First-principles data

| Crystal | Space group | System | experiment | Functional | Remark | Result |
|---|---|---|---|---|---|---|
| HfTaSi2 | R-3m | +2% uniaxial strain along [11-20] | - | GGA-PBE | - | density of electronic states g(E) within roughly 0.2 eV on either side of the Fermi level 0.546 states/eV per atom; mean Fermi speed 4.654 10⁵ m/s; E<sub>strained</sub> − E<sub>unstrained</sub> 2.222 meV atom⁻¹; σ (uniaxial, tension positive) 2.037 GPa |
| NbMo<sub>3</sub>S<sub>7</sub>Se | P3m1 | - | - | GFN1-xTB (tight binding) | doubtful: it relaxed to a cell whose proportions differ from the given one's by over 8% | lowest optical phonon frequency at Γ (imaginary shown as negative) 11.45 cm⁻¹ |
| CrTe<sub>2</sub> | - | 2D slab, uniaxial ε = -0.8% along the shortest lattice translation | - | GGA-PBEsol | - | average nearest-neighbor distance 2.655 Å; thickness t measured between outermost atomic centres 3.304 Å; d<sub>min</sub>(Te–first shell) 2.655 Å; longest Te–neighbour distance in the first coordination sphere 2.661 Å; transverse in-plane strain ε<sub>trans</sub> 0.359 % |
| MnLi | Pm-3m | - | - | GGA-PBEsol | not the ground state | D<sub>calc</sub> 3.711 g/cc; average nearest-neighbor distance 2.620 Å; length of lattice vector a 3.025 Å; mean Li-site bond distance (CN = 8) 2.620 Å |
| HfNbS<sub>4</sub> | - | 2D slab, -2% in-plane biaxial strain | - | DFT-LDA | - | theoretical bandgap energy 0.00 eV |
| kesterite Cu<sub>2</sub>ZnSnS<sub>4</sub> | - | -2% [001] uniaxial strain | unstrained Cu2ZnSnS4 (I-4): a = 5.434, c = 10.838 Å (single crystal, off-stoichiometric, Cu/(Zn+Sn)=0.99, Zn/Sn=0.90), density 4.404 g/cm³ (single crystal) | GGA-PBEsol | - | length of lattice vector a 5.419 Å; unit-cell parameter c 10.54 Å; D<sub>calc</sub> 4.713 g/cc; average nearest-neighbor distance 2.300 Å; d<sub>min</sub>(Sn–first shell) 2.441 Å; longest Sn–neighbour distance in the first coordination sphere 2.441 Å |
| HfWB | P3m1 | - | - | PET-OMat-S (machine-learned potential) | without LO-TO splitting | ω<sub>max</sub>(Γ) 639 cm⁻¹ |
| CaAl<sub>2</sub>HfO<sub>6</sub> | Imm2 | - | - | PET-OMAD-S (machine-learned potential) | - | cell volume per atom 9.9 A^3/atom |
| CuAu-ordered GaAs<sub>0.5</sub>Sb<sub>0.5</sub> | P-4m2 | +1% [001] uniaxial strain, lateral dimensions fixed | unstrained GaAs0.5Sb0.5 (alloy, F-43m): band gap 0.81 eV | GGA-PBEsol | - | theoretical bandgap energy 0.00 eV |
| Sr<sub>2</sub>NbSnO<sub>6</sub> | I4/m | - | - | GGA-PBE | - | density of electronic states g(E) within roughly 0.2 eV on either side of the Fermi level 0.183 states/eV per atom |
| TiSiO<sub>4</sub> | P-3m1 | under 8 GPa | - | GGA-PBEsol | - | electron effective mass 1.21 m_0 |
| Cu3Au-type PtCu<sub>3</sub> | - | - | - | PW91 | - | lowest optical phonon frequency at Γ (imaginary shown as negative) 132.1 cm⁻¹ |
| HfSe<sub>2</sub> | - | 2D slab, uniaxial strain ε<sub>yy</sub> = +1.6%, y in-plane and ⊥ shortest lattice vector | - | GGA-PBE | - | lowest optical phonon frequency at Γ (imaginary shown as negative) 90.01 cm⁻¹ |
| GeS | - | sheet, +2.4% uniaxial strain in its plane, at right angles to a shortest lattice vector, other dimensions held | - | DFT-LDA | without LO-TO splitting | ω<sub>max</sub>(Γ) 336 cm⁻¹ |
| sulvanite-type Cu<sub>3</sub>NbS<sub>4</sub> | - | +2% [001] uniaxial strain | - | GW (G0W0 from PBE) | - | theoretical bandgap energy 2.55 eV |
| Hg<sub>3</sub>ZnSSe<sub>3</sub> | R3m | - | - | PET-OMat-S (machine-learned potential) | - | bulk modulus B<sub>0</sub> 46 GPa |
| SnAl<sub>2</sub> | P-3m1 | - | - | PBE+D3(BJ) | - | lowest optical phonon frequency at Γ (imaginary shown as negative) 50.91 cm⁻¹ |
| WZ InP | - | +0.8% [1-100] uniaxial strain | unstrained InP (F-43m): volume 25.03 Å³/atom (diffraction) | GGA-PBE | - | cell volume per atom 26.7 A^3/atom |
| ordered Hg<sub>0.5</sub>Zn<sub>0.5</sub>S | P3m1 | -0.8% [0001] uniaxial strain | - | Stillinger-Weber (force field) | - | lowest optical phonon frequency at Γ (imaginary shown as negative) 78.01 cm⁻¹ |
| AgTlTe | Pnma | +0.8% biaxial strain parallel to (001) | - | GGA-PBE | - | longest Ag–neighbour distance in the first coordination sphere 3.596 Å; relative change in the (001) interplanar spacing -1.082 % |
| KLaTi<sub>2</sub>O<sub>6</sub> | Amm2 | - | - | SevenNet-l3i5 (machine-learned potential) | without LO-TO splitting | ω<sub>max</sub>(Γ) 715 cm⁻¹ |
| ordered Ga<sub>0.5</sub>Al<sub>0.5</sub> | R-3m | -3% biaxial strain parallel to (0001) | - | PET-OMAD-S (machine-learned potential) | - | lowest optical phonon frequency at Γ (imaginary shown as negative) 80.52 cm⁻¹ |
| La2Cl3Br3 | P-6 | - | - | WC | - | theoretical minimum direct band gap 3.641 eV |
| Bi<sub>2</sub>S<sub>3</sub> | R-3m | - | Bi2S3 (Pnma): volume 25.36 Å³/atom (diffraction) | optB88-vdW | - | cell volume per atom 26.5 A^3/atom |
| Zr<sub>3</sub>Nb<sub>3</sub>C<sub>2</sub>N<sub>4</sub> | P4mm | (001)-plane biaxial strain: +3%, cell clamped out of plane | - | GGA-PBE | doubtful | E<sub>strained</sub> − E<sub>unstrained</sub> 41.03 meV atom⁻¹ |
| Sr2MnB2O6 | P21/c | - | - | r²SCAN | - | magnetic moment 0.00 μB per atom |
| MnFe<sub>2</sub>Co<sub>4</sub>Ni<sub>5</sub> | Pmmm | under 8 GPa | - | GGA-PBEsol | - | cell volume per atom 10.2 A^3/atom |
| Cs<sub>3</sub>Sb | P6<sub>3</sub>/mmc | cell parameters taken from Cs<sub>3</sub>As | - | r²SCAN | - | average nearest-neighbor distance 3.709 Å; mean Sb-site bond distance (CN = 6) 3.709 Å |
| NbAg | P4/nmm | +1% biaxial strain parallel to (001) | - | GGA-PBE | - | density of electronic states g(E) within roughly 0.2 eV on either side of the Fermi level 0.782 states/eV per atom; mean Fermi speed 3.989 10⁵ m/s; E<sub>strained</sub> − E<sub>unstrained</sub> 2.470 meV atom⁻¹; direction-averaged in-plane stress σ<sub>ip</sub> (positive for tension) 2.033 GPa |
| ordered WGe<sub>0.5</sub>Si<sub>1.5</sub> | Cm | +2% [001] uniaxial strain | - | GGA-PBEsol | - | cell volume per atom 13.9 A^3/atom |
| tetragonal BaO<sub>2</sub> | I4/mmm | +2% [100] uniaxial strain | - | GGA-PBEsol | - | theoretical minimum direct band gap 2.040 eV |
| CrTaS2Se2 | P3m1 | +1.5% biaxial strain in the (0001) plane | - | rev-vdW-DF2 | - | cell volume per atom 19.4 A^3/atom |